KGaTe2 (space group I-42d) by DFT-r2SCAN -> formation energy -0.81 eV/atom
filled skutterudite LaRu4As12 (space group Im-3) by DFT-r2SCAN -> ρ_calc 7.67 g cm⁻³, E_hull (compound itself excluded from the hull) -20 meV/atom, cohesive energy 4.30 eV/atom, N(EF) 0.40 per eV per atom
NiOsO3(OH) (space group Pc) by r2SCAN+U -> formation energy -1.19 eV/atom
CoGaTi2 (space group Fm-3m) by DFT-r2SCAN -> formation energy -0.45 eV/atom
HgK2N4O12 (space group P-42_1c), no spin by r2SCANh -> formation energy -0.66 eV/atom
Li8O10Sb2 (space group Pc) by DFT-r2SCAN -> formation energy -1.91 eV/atom
Br2I3Ta (space group P-1) by DFT-HSE06 -> calculated electronic band gap 2.16 eV
SbSe2TeTl3 (space group P3_1) by r2SCAN+rVV10 -> cell volume per atom 31.8 Å³/atom
CsOTe2Ti2 (space group P4/mmm), double counting: fixed, kelvin: 600 by PBEsol+DMFT at 600 K with a fixed double counting, paramagnetic -> PM-state E_gap (DMFT) 0.0 eV, DMFT mass enhancement 1.7, DMFT Sommerfeld coefficient Cel/T per formula unit 11.2 mJ/(mol K²), largest screened local moment along one axis from paramagnetic DMFT 0.5 μ_B, largest equal-time local moment along one axis in DMFT 1.59 μ_B
F3KV (space group I4/mcm) by r2SCAN+rVV10 -> net magnetic moment μ 0.00 μB/atom
coloradoite (HgTe) by r2SCAN+rVV10 -> G 13 GPa, E 36 GPa [observed: shear modulus 14.7 GPa, Young's modulus 39.4 GPa (290 K, Hill average from single-crystal stiffnesses)]
BaCuO6Si2 (space group P4/mmm) by r2SCAN+rVV10 -> cell volume per atom 14.0 Å³/atom [observed: BaCuO6Si2 (I41/acd): volume 14.07 Å³/atom (293 K, diffraction)]
CuGe6La2Pt (space group P4mm) by DFT-r2SCAN -> cell volume per atom 20.0 Å³/atom
Be2MnNi2 (space group P4mm) by DFT-r2SCAN -> formation energy -0.34 eV/atom
CoH5Mn2NaP (space group I4mm) by r2SCAN+rVV10 -> net magnetic moment μ 0.00 μB/atom
NO2YZr (space group P6_3cm) by DD-r2SCANH with spin-orbit coupling -> minimum direct energy gap less the fundamental gap with the dielectric-dependent hybrid DD-r²SCANH 0.00 eV
Pb2TiVO6 (space group P4mm) by r2SCAN+U -> net magnetic moment μ 0.00 μB/atom
BaLaNiO4 (space group I4mm) by r2SCAN+U (remark: the magnetic order is undecided) -> maximum local magnetic moment 1.25 μ_B, Js 0.12 T, Fermi-level spin polarization magnitude 100 %, energy gain of the FM state over the most stable alternative spin configuration 2.8 meV per magnetic atom
ScWB4 (space group Immm) by DFT-r2SCAN -> cell volume per atom 9.1 Å³/atom
BrF2Na (space group R-3m) by DFT-PBE -> calculated smallest direct gap 1.70 eV
CuNaS3Ti (space group Cmcm) by DFT-r2SCAN -> formation energy -1.22 eV/atom
H4I5NSn (space group P-42m) by DFT-r2SCAN -> cell volume per atom 38.0 Å³/atom
CsMgP (space group P4/nmm) by r2SCAN+rVV10 -> cell volume per atom 28.4 Å³/atom
MgO2Zn (space group Cm) by DFT-HSE06 -> calculated smallest direct gap 3.83 eV, ρ_calc 4.26 g cm⁻³, E_hull (compound itself excluded from the hull) 41 meV/atom [observed: MgO2Zn (alloy, P63mc): band gap 4.5 eV (film)]
AuF3Rb (space group Pm-3m) by DFT-r2SCAN -> formation energy -1.80 eV/atom
Ni5SeTa3 (space group P4/nmm) by r2SCAN+rVV10 -> net magnetic moment μ 0.00 μB/atom
Ag3Cr2F12 (space group P-3), transition: Curie by PBE+U linear response, mean field -> mean-field TC from linear-response exchange parameters 345 K
LaC8 (space group Fddd) by DFT-r2SCAN -> net magnetic moment μ 0.00 μB/atom
Cu2BeO3 (space group P-4m2) by DFT-r2SCAN -> net magnetic moment μ 0.00 μB/atom
BiO6V2 (space group C2/m) by DFT-r2SCAN (remark: the magnetic order is undecided) -> net magnetic moment μ 0.00 μB/atom
F5IrRb (space group P4/mmm) by DFT-r2SCAN -> ρ_calc 4.79 g cm⁻³, E_hull (compound itself excluded from the hull) 52 meV/atom, cohesive energy 3.86 eV/atom
BiClMgO2 (space group Amm2) by r2SCAN+rVV10 -> calculated smallest direct gap 3.52 eV